Calculated properties

ordered Cd0.75Mg0.25S0.75Se0.25 (space group R3m) was studied in GGA-PBEsol, where its ρ equals 4.449 g/cc, its average nearest-neighbour interatomic distance equals 2.496 angstrom, its unit-cell parameter a equals 8.271 angstrom, its cell parameter along the c axis equals 10.14 angstrom and its mean Mg-site bond distance (CN = 4) equals 2.481 angstrom.

Nb2O5 (niobia) (space group P2/m) was studied in GGA-PBE, where its ρ equals 4.519 g/cc, its average nearest-neighbour interatomic distance equals 1.920 angstrom, its unit-cell parameter a equals 3.855 angstrom, its unit cell dimension b equals 3.859 angstrom, its cell parameter along the c axis equals 6.784 angstrom and its β angle of the conventional unit cell equals 104.5 °. In the lab, Nb2O5 (P2/m) shows a density of 4.55 g/cm³ (H-Nb2O5) and a = 21.08, b = 3.83, c = 19.33 Å (298 K, powder X-ray diffraction, on the paper's own axes).

Within GGA-PBE, Mg2SnO3 (space group Immm) is found to have a ρ of 4.879 g/cc, an average nearest-neighbour interatomic distance of 2.138 angstrom, a unit-cell parameter a of 3.137 angstrom, a unit cell dimension b of 4.677 angstrom, a cell parameter along the c axis of 9.989 angstrom and a mean Sn-site bond distance (CN = 6) of 2.462 angstrom.

C14 ZrMn2 (space group P6_3/mmc) (spins alternating (11-20) planes) was studied in GGA-PBEsol, where its ρ equals 8.111 g/cc and its average nearest-neighbour interatomic distance equals 2.552 angstrom.

TiSi3O8 (space group Cmmm) was studied in GGA-PBEsol, where its ρ equals 4.250 g/cc, its average nearest-neighbour interatomic distance equals 1.792 angstrom, its unit-cell parameter a equals 6.025 angstrom, its unit cell dimension b equals 6.121 angstrom, its cell parameter along the c axis equals 5.511 angstrom and its mean Ti-site bond distance (CN = 6) equals 1.919 angstrom.

Within GGA-PBEsol, thiospinel ZnCo2S4 is found to have a ρ of 4.849 g/cc, an average nearest-neighbour interatomic distance of 2.243 angstrom, a unit-cell parameter a of 9.485 angstrom and a mean Co-site bond distance (CN = 6) of 2.231 angstrom.

Within GGA-PBEsol, C3Si5 (space group Amm2) is found to have a ρ of 2.949 g/cc, an average nearest-neighbour interatomic distance of 1.839 angstrom, a unit-cell parameter a of 3.221 angstrom, a unit cell dimension b of 5.814 angstrom, a cell parameter along the c axis of 10.61 angstrom and a mean C-site bond distance (CN = 4) of 1.815 angstrom.

Within GGA-PBEsol, AlB3As4 (space group P-43m) (-4.5% biaxial strain in the (001) plane) is found to have a ρ of 4.993 g/cc, an average nearest-neighbour interatomic distance of 2.109 angstrom, a shortest Al–neighbor distance in the first coordination shell of 2.284 angstrom, a first-shell Al bond distance (max.) of 2.284 angstrom and a strain along the (001) plane normal of 3.106 %.

Ag3In (space group P-6m2) was studied in GGA-PBEsol, where its ρ equals 10.03 g/cc, its average nearest-neighbour interatomic distance equals 2.868 angstrom, its unit-cell parameter a equals 3.010 angstrom, its cell parameter along the c axis equals 9.254 angstrom and its d_min(Ag–any atom) equals 2.843 angstrom.

Within GGA-PBEsol, ZrSe2 (zirconium(IV) selenide) (space group P4_2/nmc) is found to have a ρ of 5.924 g/cc, an average nearest-neighbour interatomic distance of 2.675 angstrom, a unit-cell parameter a of 4.595 angstrom, a cell parameter along the c axis of 6.616 angstrom and a mean Se-site bond distance (CN = 2) of 2.675 angstrom. In the lab, ZrSe2 (P-3m1) shows a density of 5.47 g/cm³.

LiGaSSe (space group I2_12_12_1) was studied in GGA-PBEsol, where its ρ equals 3.603 g/cc, its average nearest-neighbour interatomic distance equals 2.367 angstrom, its unit-cell parameter a equals 5.655 angstrom, its unit cell dimension b equals 5.808 angstrom, its cell parameter along the c axis equals 10.54 angstrom and its mean Li-site bond distance (CN = 4) equals 2.482 angstrom.

AgPt3B (space group P6/mmm) was studied in GGA-PBEsol, where its ρ equals 16.30 g/cc, its average nearest-neighbour interatomic distance equals 2.255 angstrom, its unit-cell parameter a equals 5.489 angstrom, its cell parameter along the c axis equals 5.498 angstrom and its mean first-shell distance at the Ag site equals 3.050 angstrom.